DFT results

rev-vdW-DF2 predicts that MnMg₆LiO₈ (P4/mmm) has a net magnetic moment μ of 0.25 μ_B/atom.
TPSS predicts that CdNi3O4 (Pm-3m) has a net magnetic moment μ of 0.75 μ_B/atom.
PBE+U predicts that CoMnP₂O₇ (C2) has a net magnetic moment μ of 0.00 μ_B/atom.
r²SCAN gives Ni₃Pd (Cmmm) a net magnetic moment μ of 0.66 μ_B/atom. As measured, Ni0.75Pd0.25 (alloy, Fm-3m) has a saturation moment per atom of 0.59 μB.
WC gives PdPtFe₂ (Pmmm) (in the unit cell of Fe₂PtNi) a net magnetic moment μ of 1.53 μ_B/atom.
r2SCAN+rVV10 predicts that Ni₃PdCo₃Fe (P4̄m2) has a net magnetic moment μ of 1.34 μ_B/atom.
PBE gives Sn₂Zn₃RuMn (Pnma) a net magnetic moment μ of 0.37 μ_B/atom.
LDA gives Cr4MnFeB4 (P4/m) a net magnetic moment μ of 0.20 μ_B/atom.
WC predicts that SnMnAg₂ (Fm3̄m) (in the unit cell of Ni₂MnSn) has a net magnetic moment μ of 0.91 μ_B/atom.
PBE gives CoLiCs₂F₆ (R3̄m) a net magnetic moment μ of 0.40 μ_B/atom.
r2SCAN+rVV10 gives CrSe₂ (chromium diselenide) (Fd3̄m) a net magnetic moment μ of 0.78 μ_B/atom.
HSE06 predicts that Mn₂AsBr (P3m1) (at p = 4 GPa) has a net magnetic moment μ of 0.00 μ_B/atom.